First-principles data

Within PET-OMat-S (machine-learned potential), rhombohedral In2MnFeO6 (R3) (remark: not the ground state) is found to have a lowest optical phonon at the zone centre (negative if imaginary) of -449.4 cm⁻¹.
orthorhombic CuHfTiBi3 (Pmm2) ([001]–[100] shear strain: +4.5%) was studied in PBE, where its computed band gap equals 0.00 eV.
Within r2SCAN+D3(BJ), WZ AlAs is found to have a volume of 22.6 Å³/atom. When AlAs (F-43m) is measured, the volume is 22.67 Å³/atom (diffraction).
Within r2SCAN, In3GaAl2N6 (P3m1) (+1.5% biaxial strain in the (10-10) plane, other dimensions held) is found to have a mean distance to the nearest neighbour of 2.008 Å, a shortest distance from Al to its first shell of neighbours of 1.896 Å and a longest distance from Al to its first shell of neighbours of 2.023 Å.